Simulation summary

Compound & Space group & System & Theory & Remark & Result & observed \\
\hline
La2Y2Ge2O & I4/mmm & - & r2SCAN & - & heat of formation -1.6 eV per atom & - \\
Al$_{11}$Ti$_{5}$ & No. 99 & - & HSEsol & - & electronic density of states near the Fermi level (within about 0.4 eV) 0.306 states/eV per atom & - \\
SnTi$_{3}$ & No. 221 & biaxially strained by +0.8% in the (001) plane & WC & doubtful: the average over energy may be far from the value at the Fermi level itself, and can even change the other way & electronic density of states near the Fermi level (within about 0.2 eV) 1.493 states/eV per atom & - \\
tetragonal tungsten trioxide & No. 130 & +1.5% [001] uniaxial strain & r2SCAN & doubtful & m$_{e}$* 0.31 m_0 & unstrained WO3 (P21/c): electron mass 0.9 m_e (298 K, approximate value) \\
HfIr5Al4 & P4/mmm & +1.5% uniaxial strain along [001] & PBEsol & - & volume 14 A^3/atom & - \\
Zr$_{2}$Sr$_{3}$Se$_{7}$ & No. 139 & at the lattice parameters of Sr$_{3}$Ru$_{2}$Se$_{7}$ & GAM & - & theoretical VBM–CBM gap 0.0 eV & - \\
RhCo$_{2}$Fe & No. 139 & - & HSE06 & doubtful & volume 13 A^3/atom & - \\
CrGa$_{2}$TeO$_{8}$ & No. 65 & - & PBEsol & - & net magnetization 0.2 μB/atom & - \\
Sc$_{3}$AsSeS & No. 44 & biaxially strained by -0.5% in the (001) plane & HSE06 & - & theoretical VBM–CBM gap 0.0 eV & - \\
ordered Cu$_{2}$HgSi$_{0.5}$Ge$_{0.5}$S$_{4}$ & No. 38 & - & SevenNet-l3i5 (machine-learned potential) & without LO-TO splitting & highest-frequency Γ mode without LO–TO splitting 477 cm^-1 & - \\
ordered Bi$_{2}$Se$_{1.5}$Te$_{1.5}$ & No. 160 & +1.6% [11-20] uniaxial strain & HSE06+D3 & - & theoretical E$_{g}$^dir 0.600 eV; strain energy per atom 1.524 meV atom⁻¹; stress along the uniaxial loading direction (positive for tension) 0.965 GPa & - \\
WCoNi6 & Fmmm & - & HISS & - & net magnetization 0.9 μB/atom & - \\
AuCu5P & P4/mmm & - & LDA & - & volume 13 A^3/atom & - \\
In$_{3}$Ru & No. 136 & -1.6% [100] uniaxial strain & HSE06 & - & lattice parameter c 7.321 angstrom; theoretical density 8.343 g cm⁻³; nearest-neighbor distance averaged over all atoms 2.652 angstrom; minimum first-shell distance around In 2.620 angstrom; distance from In to its farthest first-shell neighbor 2.795 angstrom; ⟨ε$_{⊥}$⟩ 0.516 % & unstrained In3Ru (P42/mnm): a = 7.003, c = 7.247 Å (diffraction) \\
tantalum pentoxide (Ta$_{2}$O$_{5}$) & No. 2 & - & HSE06+D3 & doubtful & hole effective mass m$_{h}$* harmonically averaged over directions 1.066 m_0 & - \\
UNa$_{2}$F$_{8}$ & No. 139 & biaxially strained by +1.2% in the (001) plane & r2SCAN+D3(BJ)+SOC & - & volume 14 A^3/atom & - \\
Pt$_{3}$SnS$_{4}$Se$_{4}$ & No. 156 & - & PBEsol & doubtful: the gap is so narrow that the bands may be crossed or inverted & theoretical VBM–CBM gap 0.0 eV & - \\
ZnSc$_{2}$S & No. 63 & - & PET-OMat-S (machine-learned potential) & - & G$_{H}$ 45.89 GPa; Hill-averaged Young's modulus 116.6 GPa; Poisson's ratio from the Hill-averaged bulk and shear moduli 0.271; aggregate compressional wave velocity V$_{P}$ 5.926 km s⁻¹; isotropic aggregate V$_{S}$ 3.324 km s⁻¹; elastic-constant Debye temperature T$_{D}$ 414.7 K & - \\
AlSiO$_{3}$ & No. 162 & -2% [1-100] uniaxial strain & SCAN & - & theoretical VBM–CBM gap 5.8 eV & - \\
TlZn$_{2}$Y$_{2}$ & No. 127 & - & r2SCAN & - & G$_{H}$ 35.53 GPa; Hill-averaged Young's modulus 90.72 GPa; elastic stiffness coefficient c$_{11}$ 111.8 GPa; elastic stiffness coefficient c$_{12}$ 32.00 GPa; elastic stiffness coefficient c$_{13}$ 59.28 GPa; elastic stiffness coefficient c$_{33}$ 84.66 GPa & - \\
V4O5 & I4/m & on the lattice of Ti4O5 & PBEsol+DMFT & - & theoretical VBM–CBM gap 0.0 eV & - \\
cubic Fr$_{2}$KScCl$_{6}$ & #225 & on the lattice of Fr2KAlCl6 & PBEsol & - & threshold energy for strong absorption (10 per micrometer) 4.411 eV; power reflection coefficient at 589 nm 9.785 %; real part of the complex refractive index at 589 nm 1.910; extinction coefficient k at 589 nm 0.000; real part of the complex refractive index at 193 nm 1.980; extinction coefficient k at 193 nm 0.795 & - \\
copper thiophosphate (Cu$_{3}$PS$_{4}$) & No. 121 & - & PET-OMat-S (machine-learned potential) & - & volume 17 A^3/atom & Cu3PS4 (Pmn21): volume 17.52 Å³/atom (diffraction) \\
Ga$_{3}$Na$_{3}$Se$_{4}$Te$_{2}$ & - & two-dimensional crystal & r2SCAN & - & heat of formation -0.7 eV per atom & - \\